Task: estimate the DFT (PBE) result for InGaN2 (P-4m2) (-1% uniaxial strain along [100]).
Answer: cell volume per atom 13.8 A^3/atom

Task: estimate the rev-vdW-DF2 result for trigonal Mo2Re2SSe7 (P3m1) (external pressure of 6 GPa).
Answer: cell volume per atom 18.0 A^3/atom

Q: What does DFT (PBE) give for trigonal GaAlN2 (P3m1) (-0.75% [0001] uniaxial strain)?
A: The cell volume per atom is 11.1 A^3/atom.

Task: estimate the GFN1-xTB (tight binding) result for bulk Janus 3R-MoSSe (-1% equibiaxial strain in (0001)) (remark: doubtful: it relaxed to a cell whose proportions differ from the given one's by over 8%).
Answer: cell volume per atom 18.5 A^3/atom

Q: What does vdW-DF2 give for MgPbSe2 (P3m1)?
A: The cell volume per atom is 35.5 A^3/atom.

Q: What does DFT (PBEsol) give for AuCl (P63mc)?
A: The cell volume per atom is 21.8 A^3/atom.

Q: What does DFT (PBEsol) give for rhombohedral LaY3O6 (R3) (R3 atomic arrangement with 50% mixed pairs)?
A: The cell volume per atom is 14.9 A^3/atom.

Task: estimate the PET-OMat-S (machine-learned potential) result for tetragonal Fe5Co3Mn2 (P4/mmm).
Answer: cell volume per atom 11.3 A^3/atom

Task: estimate the MACE-MPA-0 (machine-learned potential) result for Ni2Cu3Al3 (P-6m2).
Answer: cell volume per atom 13.2 A^3/atom

Task: estimate the DFT (PBE) result for tetragonal Ag2ZnPbS4 (I-42m) (-1.2% equibiaxial strain in (100)).
Answer: cell volume per atom 24.2 A^3/atom

Q: What does revPBE+D3(BJ) give for monoclinic LiAgGeS3 (P2_1) (-1% equibiaxial strain in (001))?
A: The cell volume per atom is 20.0 A^3/atom.

Q: What does DFT (PBEsol) give for trigonal ZnHgSSe (P3m1)?
A: The cell volume per atom is 23.8 A^3/atom.

Task: estimate the DFT (PBEsol) result for YInV2O8 (I-4).
Answer: cell volume per atom 11.3 A^3/atom

Q: What does WC give for monoclinic Ag2CO3 (-0.8% [010] uniaxial strain)?
A: The cell volume per atom is 12.1 A^3/atom.
In experiments on unstrained Ag2CO3 (P21/m), the volume is 12.57 Å³/atom (diffraction).

Task: estimate the MACE-MPA-0+D3(BJ) (machine-learned potential) result for hexagonal GaAlB2N4 (P-6m2) (external pressure of 1 GPa).
Answer: cell volume per atom 10.7 A^3/atom

Task: estimate the SevenNet-0 (machine-learned potential) result for Ba2SrHf3O9 (P4/mmm).
Answer: cell volume per atom 14.6 A^3/atom